First-principles data

revPBE run on Ti₂ZrPb₃O₉ (space group #6), neutral zirconium antisite on the lead site (4-fold site), 30-atom supercell finished: computed maximum bandgap in the neighbourhood of the Fermi energy = 2.701 eV, computed gap between the highest occupied and lowest unoccupied levels = 0.000 eV
PW91 run on Ta₂LiNaO₆ (space group #146) (remark: doubtful) finished: electron band mass = 0.86 m_e
PBE+D3(BJ) run on In₂B₂AsP₃ (space group #6), zinc dopant on an indium site (next to 1 As and 3 P), 1 in every 8 substituted (remark: doubtful: it includes the strain energy of another functional's geometry) finished: substitution energy E_sub = -0.85 eV
r²SCAN run on GeSiO₄ (space group #82) finished: formation energy = -2.40 eV atom⁻¹
GGA-PBE run on InGa2AsSb2 (space group P3m1) finished: unit cell dimension a = 4.389 Å, c = 10.80 Å, volumetric mass density = 5.276 g/cc, mean NN distance = 2.632 Å, shortest interatomic distance = 2.496 Å
MACE-MPA-0 (machine-learned potential) run on LaB₂O₄Br (space group #2) finished: Debye characteristic temperature from elastic data = 376.7 K
PET-OMAD-S (machine-learned potential) run on CsI₃ (cesium triiodide) (space group #62), (0 1 0) surface, 10.2 Å thick film finished: γ_surf = 0.05 J/m2
SevenNet-l3i5 (machine-learned potential) run on α-titanium tribromide, neutral titanium antisite on the bromine site, Ti-rich environment, 32 atoms per supercell (remark: doubtful: it includes the strain energy of another functional's geometry) finished: defect formation energy = 0.85 eV
r2SCAN+D3(BJ) run on CdCl₂ (cadmium chloride) (space group #115), nanosheet, 1L nanosheet finished: computed smallest valence-to-conduction band gap at the same k-point = 4.307 eV [measured: bulk CdCl2 (R-3m): band gap 6.4 eV (single crystal, near-normal-incidence reflectance)]
revPBE run on PbAuY (space group #216) finished: density of electronic states g(E) within roughly 0.2 eV on either side of the Fermi level = 0.078 states/eV per atom
GGA-PBE run on GeSi₅N₈ (space group #6), selenium dopant on a nitrogen site (site 8 of 8), 1 in every 16 substituted finished: substitution energy E_sub = 6.39 eV
DFT-LDA run on ZnMn(1 1 0) (space group #221), 8.3 Å thick film finished: density of electronic states g(E) within roughly 0.2 eV on either side of the Fermi level = 1.009 states/eV per atom, spin polarisation of the electronic states near the Fermi level = -60.06 %, largest local spin magnetic moment μ_spin = 3.087 μ_B
PET-OMat-S (machine-learned potential) run on Sn₂Cd₃Ag₃ (space group #25) finished: VRH shear modulus G = 8.80 GPa, VRH-averaged elastic modulus E = 24.95 GPa
r²SCAN run on Heusler SnNi₂Mn(1 1 0), 6.3 Å thick film finished: electron work function = 4.56 eV
LAK run on ilmenite sodium bismuthate, lithium dopant on a sodium site, 1 in every 6 substituted (remark: doubtful: it includes the strain energy of another functional's geometry) finished: substitution energy E_sub = 0.02 eV
RPBE run on Sc₂LiNaTe₄ (space group #123), neutral tellurium vacancy defect (next to 2 Li and 4 Sc), 32-atom supercell finished: density of electronic states g(E) within roughly 0.4 eV on either side of the Fermi level = 0.214 states/eV per atom
GGA-PBEsol run on Th₂SiGe(0 1 0) (space group #26), 11.7 Å thick film finished: electron work function = 3.45 eV
GGA-PBEsol run on Zn5S3SeTe (space group Imm2) (remark: doubtful) finished: directionally averaged hole effective mass (harmonic mean) = 0.469 m_e
PET-OMAD-S (machine-learned potential) run on Pd₄Si₃Ge (space group #6) finished: S-wave velocity of the polycrystalline material = 2.645 km/s, Debye characteristic temperature from elastic data = 359.5 K
GGA-PBEsol run on K₃B₂Ta₂NbO₁₂ (space group #38) finished: formation energy = -2.67 eV atom⁻¹
GGA-PBE run on B2 nickel monoaluminide(1 1 0), 6.1 Å thick film finished: density of electronic states g(E) within roughly 0.2 eV on either side of the Fermi level = 0.517 states/eV per atom
revPBE run on WSe₂ (tungsten diselenide), nanosheet finished: ionisation energy = 5.01 eV
GGA-PBEsol run on Zn₃MgO₄ (space group #156) finished: computed energy band gap = 1.11 eV [measured: Mg0.25Zn0.75O (alloy, wurtzite, P63mc): band gap 3.8 eV (film, 300 K, optical absorption)]
DFT-LDA run on hexagonal Li3Sb (space group P63/mmc) finished: directionally averaged hole effective mass (harmonic mean) = 0.461 m_e, ω_max(Γ) of the simulation cell = 436.3 cm-1
DFT-LDA run on In2GaAs3 (space group Cm), neutral As-on-Ga antisite, under -1% of biaxial strain in the (001) plane, 30-atom cell, from the pure elements (remark: doubtful: it includes the strain energy of another functional's geometry) finished: defect formation energy = 1.44 eV
GGA-PBEsol run on low quartz (silica), (0001) surface, 9.1 Å thick film finished: E_vac − E_CBM = 4.66 eV [measured: SiO2 (amorphous): electron affinity 0.9 eV (300 K, approximate)]
PET-OMat-S (machine-learned potential) run on AlGaN₂ (space group #156) finished: mean atomic volume = 11.2 Å3/atom
GGA-PBEsol run on zinc-blende InP (space group F-43m), (110) surface, 18.7 Å film finished: mean NN distance = 2.532 Å, film thickness t from the outermost nuclear positions = 17.09 Å, shortest interatomic distance = 2.510 Å
PET-OMAD-S (machine-learned potential) run on Ga₂AsN (space group #115) finished: mean atomic volume = 16.4 Å3/atom
HSE06@PBE run on 1T-hafnium disulfide (space group #164), nanosheet, thickness of 2 layers finished: ionisation energy = 6.88 eV
DFT-LDA run on Sn₃S₅Se (space group #8), nanosheet, thickness of 2 layers finished: computed smallest valence-to-conduction band gap at the same k-point = 0.961 eV
PET-OMat-S (machine-learned potential) run on Cd₄S₃Se (space group #25), aluminum dopant on a cadmium site (next to 4 S), 1 in every 16 substituted finished: substitution energy E_sub = -0.60 eV